Simulation summary

Within r2SCAN, HfZr2GeO8 (Cm) (remark: doubtful: it includes the strain energy of another functional's geometry) is found to have a ΔEf of -3.18 eV/atom.

cubic CaMnO3 (at 2.5 GPa) was studied in LDA, where its net magnetization equals 0.00 Bohr magnetons per atom.

Within r2SCAN, Ge5SiN8 (R-3m) (-1.2% uniaxial strain along [1-100]) is found to have an E(ε) − E(0) of 2.264 meV per atom and a σ (uniaxial, tension positive) of -5.927 GPa.

γ-GeTe (Pnma) was studied in rev-vdW-DF2, where its mean atomic volume equals 27.0 Å³/atom. Experimentally, GeTe (Fm-3m) has a volume of 26.81 Å³/atom (diffraction).

the Co-Cu-Al compound CoCuAl2 (P4/mmm) was studied in AM05, where its average DOS within approximately ±0.2 eV of the Fermi level equals 0.485 states/eV per atom and its average Fermi velocity equals 4.397 10⁵ m/s.

Within HSE06, wurtzite InP (P63mc) is found to have a computed lowest direct band-gap energy E_dir of 1.281 eV. Experimentally, InP (P63mc) has a band gap of 1.42 eV (nanostructure, 300 K, photoluminescence).

Within PBEsol, the Cs-Mg-Bi compound CsMgBi (P4/nmm) is found to have a bulk modulus B0 of 17 GPa.

Within PBE, zirconium arsenide (ZrAs) (P6_3/mmc) (started as NiAs type) is found to have a ΔEf of -1.10 eV/atom.

the Sc-Mn compound ScMn2 (P6_3/mmc) was studied in MACE-MPA-0 (machine-learned potential), where its mean atomic volume equals 14.1 Å³/atom.

Within LDA, ThNi2P2 (P4/nmm) (+1.5% biaxial strain in the (100) plane) is found to have an average DOS within approximately ±0.2 eV of the Fermi level of 0.456 states/eV per atom.

copper indium gallium oxide (Cu2InGaO4) (P-3m1) (+2.4% biaxial strain in the (0001) plane) was studied in GW (G0W0@PBEsol), where its computed band gap equals 1.32 eV.

ZrTiN2Br2 (Pmm2) (on the lattice of ZrTiN2Cl2) was studied in PBE+D3(BJ) (remark: doubtful), where its low-frequency dielectric constant equals 35.7.